Simulation summary

Crystal & Symmetry & System & lab value & Functional & Remark & Result \\
\hline
Pb2CdTe3 & P-3m1 & - & - & r2SCAN meta-GGA & - & lattice constant a 4.514 Å; lattice constant c 11.05 Å \\
Ge2La2OY2 & I4/mmm & (1 0 0) surface plane, 11.3 Å thick film & - & r2SCAN+D3(BJ)-ATM & - & specific surface energy 1.20 J/m2 \\
Cu2ScSi2 & I4/mmm & Ti at the Sc position, substituted fraction x = 1/5 & - & SG4 & - & density of states within about 0.4 eV of the Fermi energy 0.262 states/eV per atom \\
MoS2SeTeW & P3m1 & neutral vacancy on the Mo sublattice (next to 6 Te), 36-atom host supercell & - & HSE06 hybrid DFT & - & calculated highest occupied to lowest unoccupied eigenvalue gap 0.000 eV \\
Bi3Te2S & P-3m1 & Mg substituting for Bi (next to 6 Te), 1 in 18 & - & PET-OMat-S (machine-learned potential) & doubtful: it includes the strain energy of another functional's geometry & substitution energy -1.16 eV \\
Pd4Pt5 & Immm & (0 1 0) surface plane, 8.3 Å thick film & - & r2SCAN meta-GGA & - & WF 5.19 eV \\
hexagonal close-packed ruthenium & - & - & volume = 13.57 Å³/atom (diffraction) & MACE-MPA-0 (machine-learned potential) & - & atomic volume 13.9 A^3/atom \\
CHf6N5 & R-3 & neutral C antisite on the N site (site 2 of 3), 48-atom host supercell & - & HSE06 hybrid DFT & - & density of states within about 0.4 eV of the Fermi energy 0.177 states/eV per atom \\
As2BaCdSr & Cmc2_1 & - & - & r2SCAN meta-GGA & - & atomic volume 30.6 A^3/atom \\
N4Nb3V & P3m1 & (11-20) surface plane, 6.2 Å thick film & - & HSE12+SOC & doubtful: it includes the strain energy of another functional's geometry & specific surface energy 1.21 J/m2 \\
AsAuTe & C2/m & (0 0 1) surface plane, 6.6 Å thick film & - & PET-OMat-S (machine-learned potential) & - & specific surface energy 0.04 J/m2 \\
GeIO6Rb & P312 & (11-20) surface plane, 7.6 Å thick film & - & HSE06 hybrid DFT & - & EA 4.57 eV \\
Br2Sr2Te & R-3m & two-dimensional crystal, number of layers: 2 & - & rVV10 & - & EA 3.18 eV \\
ordered Sc0.625Al0.375N & P4mm & neutral vacancy on the N sublattice (site 5 of 6), 32-atom host supercell & - & optB88-vdW & doubtful: the moment doesn't fit the electron count, so bands are partly filled on this k-mesh & net spin magnetisation per cell 0.554 μ_B; maximum site-projected spin moment 0.074 μ_B \\
MgRu2Sc3 & P4/mmm & - & - & r2SCAN meta-GGA & - & atomic volume 18.9 A^3/atom \\
Cu2LaO4Y & P-3m1 & - & - & MACE-MPA-0 (machine-learned potential) & - & elastic tensor component C44 20.37 GPa; Voigt-Reuss-Hill Poisson ratio ν_VRH 0.355 \\
F6RaSn & R-3 & (11-20) surface plane, 11.3 Å thick film & - & r2SCAN meta-GGA & - & EA 3.61 eV \\
AsBi2La4N2 & C2/m & (0 1 0) surface plane, 8.3 Å thick film & - & DFT (PBEsol) & - & WF 2.96 eV \\
Ag2ScZn & Cmcm & (0 0 1) surface plane, 9.2 Å thick film & - & PET-OMat-S (machine-learned potential) & - & specific surface energy 0.99 J/m2 \\
Yb2MnSe4 & I41/amd & Bi substituting for Mn, 1 in 4 & - & DFT (PBEsol) & doubtful & substitution energy -0.04 eV \\
V5Ni & Cmmm & (010) surface, 6.0 Å film & - & r2SCAN meta-GGA & - & specific surface energy 3.20 J/m2 \\
wurtzite zinc telluride & P6_3mc & P at the Zn position, substituted fraction x = 1/18 & ZnTe (P63mc): band gap = 2.3 eV (nanostructure, micro-photoluminescence of single nanowires at room temperature) & EV93 & - & calculated widest band gap in the vicinity of the Fermi level 0.570 eV; calculated highest occupied to lowest unoccupied eigenvalue gap 0.570 eV \\
AgAuBiSe3 & P2_1/m & - & - & MS-B86bl & doubtful: it includes the strain energy of another functional's geometry & heat of formation -0.06 eV atom⁻¹ \\
Ag5Cu4 & P31m & Cd at the Ag position (next to 8 Ag and 4 Cu), 20% Cd substitution & - & r2SCAN meta-GGA & - & lattice constant a 4.841 Å; lattice constant c 6.718 Å; mean dopant-site bond length (CN = 12) 2.814 Å; per-atom volume change ΔV/V_0 1.846 % \\